DFT results

| Formula | Space group | Theory | ΔEf [eV/atom] | experiment |
|---|---|---|---|---|
| BaH2 (barium hydride) | Pnma | r2SCAN+rVV10 | -0.66 | formation enthalpy = -172 kJ/mol (α, PbCl2 type, 298 K) |
| zircon-type lutetium phosphate | - | r2SCAN0 | -3.35 | formation enthalpy = -1956 kJ/mol (powder, 298.15 K, oxide-melt solution calorimetry) |
| scheelite SrWO4 | I41/a | PBE+D3 | -2.71 | formation enthalpy = -1639 kJ/mol (298 K, Barin's thermochemical tables) |
| KPb2Cl5 (potassium lead chloride) | P2_1/c | B3LYP | -1.54 | - |
| V4KO10 | Cmcm | vdW-DF2 | -2.65 | - |
| B2 ScRh | Pm-3m | PBE0 | -1.27 | formation enthalpy = -0.979 eV/atom |
| TiCu2Rb2S4 | P4_2/mcm | LAK | -1.27 | - |
| PdMn | Pm-3m | rVV10 | -0.23 | - |
| KEuGeS4 | P21 | revPBE+D3 | -1.21 | - |
| Re2Cd2O7 | Fd-3m | r2SCAN+rVV10, corrected for spin-orbit coupling | -1.58 | - |
| aragonite-type lead carbonate | - | rVV10 | -1.50 | formation enthalpy = -699.1 kJ/mol (orthorhombic, 298 K) |
| SnSr2Se5 | P2_12_12 | optB88-vdW | -1.26 | - |
| full-Heusler TiRu2Si | - | PET-MAD (a learned potential that was trained on r2SCAN), at its own relaxed structure and not DFT's | -0.97 | - |
| siderite (iron carbonate) | R-3c | MS2 | -1.31 | formation enthalpy = -747.4 kJ/mol (siderite, 298 K) |
| chalcopyrite silver aluminium sulfide | - | vdW-DF3-opt2 | -0.81 | - |
| Ba2InSbSe5 | Cmc21 | HSE06, corrected for spin-orbit coupling | -1.32 | - |
| calciotantite (Ta4CaO11) | - | vdW-DF3-opt2 | -3.14 | - |
| russellite bismuth tungstate | - | LAK | -1.90 | formation enthalpy = -1441 kJ/mol (oxide-melt solution calorimetry) |
| In3AgK2Se6 | C2/c | SCAN | -0.88 | - |
| TlTaS3 | Pnma | SCAN | -0.90 | - |
| trippkeite (copper(II) metaarsenite) | - | HSEsol | -1.13 | - |
| CoS2 (cobalt disulfide) | Pa-3 | MACE-MPA-0 (a learned potential that was trained on PBE), at its own relaxed structure and not DFT's | -0.34 | formation enthalpy = -36.6 kcal/mol (pyrite, 298 K) |
| modified-fluorite ruthenium(IV) oxide | - | B3LYP | -1.08 | RuO2 (P42/mnm): formation enthalpy = -72 kcal/mol (298 K) |
| Zn2MoO7Te | P2_1 | GGA-PBEsol | -1.57 | - |